[r2SCAN] ThO2 [P42/mnm]: theoretical direct band gap = 4.80 eV; vs experimental value: ThO2 (fluorite (cubic), Fm-3m): band gap 5.4 eV (single crystal, spectroscopic ellipsometry)
[HSE06] LiScZrO4 [Pmc21]: theoretical direct band gap = 5.63 eV
[HSE06] Cu2Hg3S4 [P-1]: theoretical direct band gap = 0.57 eV
[HSE06] BaSr3SiI4 [C2/m]: theoretical direct band gap = 0.78 eV
[HSE06] MgZnTeSe [R3m]: theoretical direct band gap = 2.54 eV
[HSE06+D3] TlTaN2 [R-3m]: theoretical direct band gap = 0.54 eV, calculated density = 12.32 g/cm^3, formation energy with respect to competing phases = 286 meV per atom
[HSE06] As4S [C2/c]: theoretical direct band gap = 1.03 eV
[HSE06] In2TiBr6 [P-31m]: theoretical direct band gap = 0.98 eV
[r2SCAN0] YF3 [P31c]: theoretical direct band gap = 11.53 eV, calculated density = 5.37 g/cm^3, formation energy with respect to competing phases = 26 meV per atom; vs experimental value: YF3 (orthorhombic YF3 type, Pnma): density 5.069 g/cm³ (X-ray density, X-ray diffraction)
[HSEsol] NaLiAl2Te4 [I-4]: theoretical direct band gap = 3.15 eV, calculated density = 3.92 g/cm^3, formation energy with respect to competing phases = 21 meV per atom
[r2SCAN+rVV10] Mg3SbAs [Pnma]: theoretical direct band gap = 1.78 eV
[HSE06] SrCaP2Se6 [R3]: theoretical direct band gap = 3.59 eV
[r2SCAN+U] Ca2TiTcO6 [P21/c]: theoretical direct band gap = 1.25 eV
[HSEsol] ScHS [P4/nmm]: theoretical direct band gap = 0.53 eV, calculated density = 3.49 g/cm^3, formation energy with respect to competing phases = 118 meV per atom
[PBE] Gd2MoO4N [C2/m]: theoretical direct band gap = 0.44 eV
[r2SCAN+U] CoMnO2 [Pmc21]: theoretical direct band gap = 0.63 eV